Simulation summary

Calculations on BaCdTl (P6_3/mmc) with r2SCAN meta-GGA yield a ΔH_f of -0.5 eV atom⁻¹.

With DFT (PBE), we obtain for ThUTe2 (P4/mmm) a mean atomic volume of 28 Å^3/atom.

Calculations on Tl3Cl5 (P-42m) with HSE06 hybrid DFT yield a calculated direct gap E_g^dir of 2.57 eV.

With r2SCAN meta-GGA, we obtain for MnRhIr (P4mm) a mean atomic volume of 14 Å^3/atom.

With r2SCAN meta-GGA, we obtain for U4Ir7Si6 (Im-3m) a mean atomic volume of 17 Å^3/atom.

Calculations on RbLu2ScO5 (P-6m2) with r²SCAN+rVV10 yield a ΔH_f of -3.4 eV atom⁻¹.

Calculations on LiMnTe2 (Cm) with r2SCAN meta-GGA yield a largest site-resolved magnetic moment of 4.25 μB, a spontaneous magnetization of 0.00 T, an absolute spin polarisation at the Fermi level of 0.0 % and a lowest energy among non-FM spin configurations, referenced to FM of -42 meV per magnetic atom.

With r²SCAN+U, we obtain for ZnMn(CO3)2 (R-3) a mean atomic volume of 10 Å^3/atom.

With r²SCAN+rVV10, we obtain for NaCl-type RaO a ΔH_f of -2.6 eV atom⁻¹.

Calculations on Zr2MnCo2Ga (R-3m) with r2SCAN meta-GGA yield a mean atomic volume of 15 Å^3/atom.

Calculations on Si6BiAs3 (P-3m1) with r²SCAN+rVV10 yield a K_0 of 39 GPa.

With HSE06 hybrid DFT, we obtain for Na2CuN (Pnma) a mean atomic volume of 15 Å^3/atom.

With r2SCAN meta-GGA, we obtain for Ti3Te (Pm-3n) a total magnetic moment per atom of 0.3 Bohr magnetons per atom.

With r2SCAN meta-GGA, we obtain for TbAuGa (P6_3/mmc) (remark: 4f levels left out) a calculated band-gap energy of 0.0 eV.

With r²SCANh, we obtain for Li2ZnSiS4 (I-4) a calculated band-gap energy of 4.4 eV. Experimentally, Li2ZnSiS4 (orthorhombic) has a band gap of 3.9 eV.

With HSE06 hybrid DFT, we obtain for MgAlSiN3 (Cc) a calculated direct gap E_g^dir of 5.83 eV, a ρ of 3.20 g/cm^3 and a formation energy with respect to competing phases of 1 meV per atom.

Calculations on Ba2TiVO6 (I4mm) with r2SCAN meta-GGA yield a total magnetic moment per atom of 0.0 Bohr magnetons per atom.

Calculations on Ag2Se (Cmcm) with AFQMC on cohesion (with the RPA's size correction) yield a cohesive energy from auxiliary-field quantum Monte Carlo of 2.81 eV atom⁻¹ and a ratio of the correlation contribution to the total cohesive energy of 55 %. Experiment gives Ag2Se (P212121) a cohesive energy of 2.91 eV per atom (heats of formation).

Calculations on CsFeBr4 (Pnma) with r²SCAN+U+rVV10 yield a ρ of 3.84 g/cm^3 and a formation energy with respect to competing phases of 11 meV per atom.

With r²SCAN+rVV10, we obtain for Ca3CTe (Pm-3m) a ΔH_f of -0.7 eV atom⁻¹.

With r²SCAN+rVV10, we obtain for NH4MoCl4 (C2) a ΔH_f of -0.9 eV atom⁻¹.

Calculations on Al6Si4C7N2 (R-3m) with r2SCAN meta-GGA yield a mean atomic volume of 11 Å^3/atom.

With LAK, we obtain for CaBe2P2 (P-3m1) a ρ of 2.47 g/cm^3 and a formation energy with respect to competing phases of -115 meV per atom.

With r²SCAN+rVV10, we obtain for Ca(OH)2 (P2_1/c) a K_0 of 59 GPa. In the lab, Ca(OH)2 (P-3m1) shows a bulk modulus of 31.6 GPa (single crystal, Brillouin scattering).